Al4MnCu in P4/mmm, at the lattice parameters of Ti4MnCu by DFT-r2SCAN (remark: doubtful: the run may have ended in a false, metastable or unconverged electronic or spin state) => magnetization M 0.00 μB per atom
CoPt3 in P4/nmm by HISS => magnetization M 0.90 μB per atom; vs observed: Co0.25Pt0.75 (Pm-3m): saturation moment per atom 0.61 μB
chromium monotelluride in I-4m2 by AM05+SOC (remark: not the ground state) => magnetization M 0.00 μB per atom; vs observed: CrTe (P63/mmc): saturation moment per atom 1.2 μB (extrapolated to 0 K)
TiCoNi2Ge2 in P4mm by DFT-HSE06 => magnetization M 0.56 μB per atom
Mn2CoSn in F-43m, at p = 10 GPa by DFT (LDA) => magnetization M 1.57 μB per atom; vs observed: Mn2CoSn (F-43m) at ambient pressure: saturation moment per atom 0.745 μB (polycrystal, 5 K, SQUID)
La2FeIr4Pb3 in P-4m2 by optB86b-vdW => magnetization M 0.29 μB per atom
Sr3RuFe2Se9 in P-3m1 by DFT-r2SCAN => magnetization M 0.76 μB per atom
ErZrBi in P4/nmm, at p = 3 GPa by DFT-PBEsol (remark: doubtful: the cells may be in different spin or electronic states, so their differences needn't come from the stated change) => magnetization M 0.80 μB per atom
EuPd3B in Pm-3m by TASK => magnetization M 1.38 μB per atom
Co4PtAl3 in P4mm by DFT-HSE06 => magnetization M 0.78 μB per atom
Mn2CrPd6 in Fmmm by DFT-PBEsol => magnetization M 1.30 μB per atom
Ta5Fe in P4/mmm by DFT-r2SCAN => magnetization M 0.10 μB per atom